Computed values

Crystal	Symmetry	Case	Functional	Remark	Intrinsic resistivity at 300 K [micro-ohm cm]	lab value
NiAs-type nickel(II) telluride	P6₃/mmc, #194	-	GGA-PBEsol	-	16	-
C15 LaMg2	Fd-3m	-	r²SCAN	-	53	-
iridium	-	under 5 GPa	r²SCAN	-	4	Ir (Fm-3m) at ambient pressure: resistivity 5.3 μΩ cm (293 K)
B2 AlIr	Pm3̄m, #221	under 2 GPa	r²SCAN	-	3	-
rock-salt zirconium nitride	Fm3̄m, #225	(001) plane strained biaxially by -3%	GGA-PBEsol	-	10	unstrained ZrN (rock-salt, Fm-3m): resistivity 13.6 μΩ cm (bulk, approximate)
trigonal NbHfCN	P3m1, #156	-	r²SCAN	-	26	-
CdI2-type palladium ditelluride	-	(0001) plane strained biaxially by -1.2%	GGA-PBEsol	-	18	unstrained PdTe2 (CdI2 type, P-3m1): resistivity 60 μΩ cm (ceramic, 300 K, electrical resistivity)
tetragonal Cu₂Ir	I4/mmm, #139	-	GGA-PBEsol	-	11	-
cubic titanium hydride	-	(001) plane strained biaxially by -4.5%	GGA-PBEsol	-	16	unstrained TiH2 (Fm-3m): resistivity 71 μΩ cm (polycrystal, 298 K, AC impedance at 10 Hz)
platinum	-	(001) plane strained biaxially by -3%	r²SCAN	-	10	unstrained Pt (Fm-3m): resistivity 9.8 μΩ cm (293 K, conductivity)
rock-salt zirconium carbide	-	-	r²SCAN	-	18	resistivity 70 μΩ cm (cubic)
hexagonal niobium diboride	-	under 2 GPa	GGA-PBEsol	-	8	NbB2 (P6/mmm) at ambient pressure: resistivity 12 μΩ cm (293 K)
tetragonal AlRu₂Ta	P4/mmm, #123	-	GGA-PBEsol	-	11	-
niobium	-	-	GGA-PBEsol	doubtful	16	resistivity 15 μΩ cm (bcc, 293 K)
B2 cobalt aluminide	-	-	GGA-PBEsol	-	4	resistivity 16.6 μΩ cm
Be	P63/mmc	-	r²SCAN	-	3	resistivity 4 μΩ cm (hexagonal)